## rhombohedral LiHoS2 (lithium holmium sulfide) (space group #166)
HSE results
remark: 4f levels left out
computed energy gap: 2.7 eV

## K2W2O7 (space group P21/c)
r2SCAN, of the electrons alone, at long wavelengths results
real part of the refractive index: 1.949
double refraction: 0.262

## RbZn2As2H (space group I4mm)
r²SCAN results
mean atomic volume: 21 Å^3/atom

## hexagonal NaTe (sodium telluride) (space group #194)
r²SCAN results
mean atomic volume: 32 Å^3/atom

## orthorhombic Na2Pd3O4 (sodium palladium oxide) (space group #71)
r²SCAN results
E_form: -1.0 eV per atom

## monoclinic Br2Cl2CuGa (space group #5)
HSE results
computed direct band gap: 3.60 eV

## layered perovskite Nd2O7Ti2, U: 5, valence: 3
r2SCAN+U, with Nd³⁺ and U = 5 eV results
band gap calculated using r²SCAN+U with explicit 4f electrons: 3.39 eV

## langbeinite-type Cs2Mg2O12W3
r2SCAN, of the electrons alone, at long wavelengths results
real part of the refractive index: 1.686
double refraction: 0.000

## RbK2As (space group Fm-3m)
HSE results
computed direct band gap: 1.48 eV

## cubic PdGa2Cl6 (palladium gallium chloride) (space group #225)
HSE results
computed energy gap: 1.6 eV

## orthorhombic As2F7K (space group #42)
r2SCAN+rVV10 results
mean atomic volume: 16 Å^3/atom

## tetragonal LiAlCl4 (lithium aluminum chloride) (space group #82)
r2SCAN+rVV10 results
mean atomic volume: 25 Å^3/atom
observed: LiAlCl4 (P21/c): volume = 24.63 Å³/atom (diffraction)

## rock-salt OSr
HSE results
computed direct band gap: 4.88 eV
observed: smallest direct gap = 5.79 eV (NaCl type, single crystal, 2 K, direct gap at X point)

## ZrCl3 (space group R-3c)
r2SCAN+D4 results
smallest principal plasma frequency ħω_p: 0.09 eV
plasmonic figure of merit −ε′/ε″ at 633 nm: 0.00
R(633 nm): 36 %
flat-surface solar absorptance: 70 %

## orthorhombic KCu2NbS4 (potassium copper niobium sulfide) (space group #40), temperature: 300
Boltzmann equation in r2SCAN results
mean relative phonon linewidth at 300 K (r2SCAN): 9.1 %

## monoclinic C2CaN2S2 (space group #15)
HSE results
electronic contribution to the dielectric constant: 3.34
min ω_opt(Γ): 77 1/cm
maximum zone-center phonon frequency with LO-TO splitting: 2173 1/cm